DFT results

Within HSE06, MgCu2GeTe3Se in Cm is found to have a computed band-gap energy of 1.01 eV.

PtAl4 in R-3m was studied in BEEF-vdW, where its average DOS within approximately ±0.2 eV of the Fermi level equals 0.386 states/eV per atom, its polarization-averaged intraband plasma energy equals 7.537 eV, its basal-plane Drude plasma energy ħω_p equals 7.616 eV, its Drude plasma energy ħω_p along the c axis equals 7.378 eV, its direction-averaged resistivity scaling figure of merit (ρ0λ) equals 8.905 10⁻¹⁶ Ω m² and its basal-plane ρλ equals 9.022 10⁻¹⁶ Ω m².

Within r²SCAN, ordered Mo0.25W0.75 in Immm (-2% (010) biaxial strain) is found to have a lowest zone-centre optic mode frequency (negative when imaginary) of 144.4 cm-1.

Within HSE06, BaMgB2O5 in C2 (-0.5% (100) biaxial strain) (remark: without LO-TO splitting) is found to have a highest-frequency Γ mode without LO–TO splitting of 1398 cm-1.

Within HSE06, purple plague (AuAl2) (+2.4% (001) biaxial strain) is found to have a lowest zone-centre optic mode frequency (negative when imaginary) of 214.1 cm-1.

Within HSE06, In2AlAsSb2 in I-4m2 is found to have a computed direct band gap of 0.734 eV.

Within PBEsol, YBiO2Se in Cmcm is found to have a compression modulus of 85 GPa.

AgLaSn in P63/mmc was studied in r2SCAN+SOC, where its mean atomic volume equals 27.2 Å³ per atom.

LaPd2Ga3 in P6/mmm was studied in PBEsol, where its mean atomic volume equals 17.9 Å³ per atom. Experimentally, it has a volume of 18.29 Å³/atom (diffraction).

Within GAM, TiAuAl in P-6m2 is found to have a basal-plane ρλ of 21.25 10⁻¹⁶ Ω m² and a ρ × λ parallel to the c axis of 7.648 10⁻¹⁶ Ω m².

Within r²SCAN, Ca3AsIBr2 in P4/mmm is found to have a ΔHf of -2.00 eV atom⁻¹.

Within r²SCAN, MgCdZnS3 in Imm2 is found to have a ΔHf of -1.15 eV atom⁻¹.